We ran Stillinger-Weber (force field) on Zn3Hg2S3Te2 (Cm) and found that its atomic volume is 25 Å3/atom.
We ran optPBE-vdW on PbCaBa2S4 (P2/m) (remark: doubtful) and found that its me* is 0.52 m_e.
We ran hybrid DFT (HSE06) on NbBaP2O8 (C2/m) (+0.75% uniaxial strain along [100]) (remark: doubtful: a missing or small moment may come from starting with too little spin, or none) and found that its calculated band-gap energy is 0.0 eV.
We ran DFT (LDA) on Ca2BaP2 (P-3m1) and found that its calculated band-gap energy is 1.4 eV.
We ran r2SCAN+D3(BJ)-ATM on V4InGaC2 (P-6m2) and found that its atomic volume is 12 Å3/atom.
We ran r2SCAN+D4 on As4SiS8 (F-43m) (at 2 GPa) and found that its calculated smallest direct gap is 1.958 eV.
When BiLiKRb (P2_1/m) is calculated with MS0, the formation energy is -0.4 eV atom⁻¹.
We ran DFT (PBEsol) on AgAu3Sc2 (P4mm) and found that its elastic stiffness c33 is 238.9 GPa, its elastic stiffness c44 is 59.33 GPa, its direction-averaged ωp is 4.228 eV, its free-carrier plasma energy in the ab plane is 4.578 eV, its c-axis Drude plasma frequency is 3.422 eV and its product of resistivity and electron mean free path, averaged over directions is 17.45 10⁻¹⁶ Ω m².
When CuAu4Si (Cmmm) (on the lattice of Au4CuGa) is calculated with DFT (PBEsol), the DOS within ~0.2 eV of EF is 0.321 states/eV per atom, the direction-averaged ωp is 6.980 eV and the product of resistivity and electron mean free path, averaged over directions is 9.931 10⁻¹⁶ Ω m².
When Nb5TaZr2S12 (P1) is calculated with vdW-DF-C09 (remark: doubtful), the harmonic average of the effective mass of holes over crystal directions is 3.673 m_e.
Measurements on MnCo2Si (Fm-3m) find a saturation moment per atom of 1.25 μB (Heusler L2_1, low temperature magnetometry). When Heusler MnCo2Si (Fm-3m) is calculated with SCAN, the magnetic moment is 1.2 μB per atom.
When Fr2AgScBr2Cl4 (I4/mmm) is calculated with PET-MAD-S 1.6 (machine-learned potential), the polycrystalline shear modulus in the Voigt-Reuss-Hill approximation is 12.26 GPa, the modulus of elasticity (Hill average) is 31.76 GPa, the elastic stiffness c11 is 43.28 GPa, the elastic stiffness c12 is 12.41 GPa, the elastic stiffness c13 is 18.35 GPa and the elastic stiffness c33 is 50.15 GPa.
We ran DFT (r2SCAN) on NiAs-type ScTe (P6_3/mmc) (-1.5% uniaxial strain along [11-20]) and found that its lowest zone-center optical phonon frequency (negative if imaginary) is 119.3 1/cm.
When Ti2Lu2O7 (C2/m) (-1.5% uniaxial strain along [001]) is calculated with DFT (r2SCAN), the atomic volume is 14 Å3/atom.
In experiments on Cu3As (P-3c1), the volume is 13.48 Å³/atom (diffraction). When Cu3As (P6_322) is calculated with vdW-DF-C09, the atomic volume is 15 Å3/atom.
We ran DFT (r2SCAN) on Nb4VCrC2N4 (Cm) and found that its DOS within ~0.4 eV of EF is 0.372 states/eV per atom, its highest Gamma-point phonon wavenumber of the calculated cell is 683.9 1/cm and its ΔH_mix relative to Nb2VCN2 (Amm2) and Nb2CrCN2 (Amm2) is -9.476 meV atom⁻¹.
When InAg4Au (Pm) is calculated with hybrid DFT (HSE06), the atomic volume is 18 Å3/atom.
When Ge2NiF6 (P-3) is calculated with DFT (LDA), the calculated band-gap energy is 0.7 eV.
When Cu4YLa (F-43m) is calculated with hybrid DFT (HSE06), the calculated band-gap energy is 0.0 eV.
We ran DFT (PBEsol) on LaSnSbS6 (P312) and found that its Debye temperature from elastic wave velocities is 243.4 K.
When Hg2Cd3Se5 (R3m) is calculated with hybrid DFT (HSE06), the calculated band-gap energy is 0.7 eV.
When CdZn3SeTe3 (R3m) (at 4 GPa) is calculated with DFT (r2SCAN), the static k value is 10.
We ran PBEsol+DMFT on CuBeF4 (P2_1/c) and found that its calculated band-gap energy is 5.4 eV.
We ran DFT (r2SCAN) on Na3Sr3P2Sb (P-62m) and found that its orientation-averaged phonon thermal conductivity at room temperature is 1.859 W/m·K, its κL (⊥ c, 300 K) is 1.828 W/m·K, its lattice thermal conductivity in the c direction at room temperature is 1.923 W/m·K and its average κL at room temperature (isotopically pure) is 1.862 W/m·K.